[revPBE] Ba3V4O13 (C2/c) (remark: it relaxed far from the starting structure): static k value = 11.9; vs lab value: static permittivity = 9.6 (polycrystal, microwave dielectric measurement)
[r2SCAN+U, with HSE06's ε∞] spinel CoCr2O4 (Fd-3m): static k value = 9.8
[HSE06+D3] BeAl2O4 (Pnma): static k value = 8.4; vs lab value: static permittivity = 8.93 (chrysoberyl)
[r²SCAN] 3C-SiC (F-43m): static k value = 9.7; vs lab value: static permittivity = 10 (3C)
[r²SCAN] Na2WO4 (Fd-3m): static k value = 5.6; vs lab value: static permittivity = 5.6 (powder, microwave dielectric measurement at 13.1 GHz)
[PBE+D3] Mg4Nb2O9 (P-3c1): static k value = 13.9; vs lab value: static permittivity = 11 (corundum structure, microwave range)
[HSE06+D3] rock-salt NaBr: static k value = 5.6; vs lab value: static permittivity = 6.4 (table mostly at 300 K)
[r2SCANh] tetragonal BaO2: static k value = 13.4; vs lab value: static permittivity = 10.7 (298 K, at 2 MHz)
[revPBE+D3] AlSb (F-43m): static k value = 12.4; vs lab value: static permittivity = 11 (300 K)
[r2SCANh] layered perovskite Sr2Nb2O7 (Cmc21): static k value = 46.5; vs lab value: static permittivity = 48 (at 10 kHz)
[RPBE] C (Fd-3m): static k value = 5.9; vs lab value: static permittivity = 5.7 (diamond, dc)
[PBEsol] B1 KBr: static k value = 5.3; vs lab value: static permittivity = 4.52 (4.2 K)
[r²SCAN] monoclinic Al2Mo3O12: static k value = 6.7
[PBE+U] ZnWO4 (P2/c): static k value = 20.6; vs lab value: static permittivity = 15 (microwave permittivity)
[r2SCAN+rVV10, with HSE06's ε∞] mullite-type BiMn2O5: static k value = 25.1
[HSEsol] orthorhombic CsPbBr3: static k value = 21.0; vs lab value: static permittivity = 20.5 (MHz dielectric measurement)
[HSEsol] rock-salt EuSe: static k value = 13.2; vs lab value: static permittivity = 9.4
[PBE] BaLa2ZnO5 (I4/mcm): static k value = 41.2; vs lab value: static permittivity = 20.3 (ceramic, microwave frequency)
[PBE+D3] rock-salt RbBr: static k value = 5.1; vs lab value: static permittivity = 4.83 (300 K)
[r2SCAN+U+rVV10, with HSE06's ε∞] CdCl2-type CoCl2 (remark: with the DFT code's ε∞): static k value = 5.4
[B3LYP] KTP-type RbTiO(AsO4): static k value = 15.2
[revPBE] GdFeO3 perovskite: static k value = 61.8
[BLYP] sillenite Bi12GeO20: static k value = 66.9; vs lab value: static permittivity = 38 (298 K, clamped)
[HSEsol] scheelite-type BaWO4 (I41/a): static k value = 8.7; vs lab value: static permittivity = 8 (ceramic, microwave frequency)
[r2SCAN+D3] olivine-type LiMgPO4: static k value = 6.9; vs lab value: static permittivity = 6.4 (ceramic, microwave, sintered at 950 C for 2 h)
[r2SCANh] phenakite-type Li2MoO4: static k value = 5.2; vs lab value: static permittivity = 5.61 (ceramic, microwave, cold sintered, 95.7% dense)
[r2SCAN0] calcite CaCO3: static k value = 7.8; vs lab value: static permittivity = 8 (calcite, 300 K)
[PBEsol] rock-salt LiCl (Fm-3m): static k value = 11.5; vs lab value: static permittivity = 11.05 (298 K, at 2 MHz)
[r2SCAN0] rock-salt BaSe: static k value = 11.4; vs lab value: static permittivity = 10.7
[r2SCAN+U, with HSE06's ε∞] CoNb2O6 (Pbcn): static k value = 23.9; vs lab value: static permittivity = 20.5 (ceramic, at microwave frequencies)
[r2SCAN+D3] kyawthuite (BiSbO4) (C2/c): static k value = 20.2; vs lab value: static permittivity = 20.1 (powder, dielectric measurement at 1 MHz)
[revPBE+D3] α-CsCl (Pm-3m): static k value = 9.2; vs lab value: static permittivity = 7.2 (table mostly at 300 K)